Simulation summary

Calculations on the (010) surface of HfTa2Nb2C5 (hafnium tantalum niobium carbide) (space group No. 8) (8.9 Å thick) with DFT-PBEsol yield a computed band gap of 0.00 eV.
Calculations on the (110) surface of chalcopyrite AgInSe2 (space group I-42d) (8.8 Å film) with HSEsol yield a computed band gap of 1.92 eV. Experiment gives bulk AgInSe2 (chalcopyrite, I-42d) a band gap of 1.2 eV (direct).
With LDA+U, we obtain for CaSnO3 (calcium stannate) (space group No. 140) a computed band gap of 1.85 eV. Experiment gives CaSnO3 (Pnma) an optical gap of 4.44 eV (at an unstated temperature).
With AM05, we obtain for the (10-10) surface of Li-Rh-Pt-Ga compound Li2RhPtGa4 (space group No. 166) (5.0 Å thick) a computed band gap of 0.00 eV.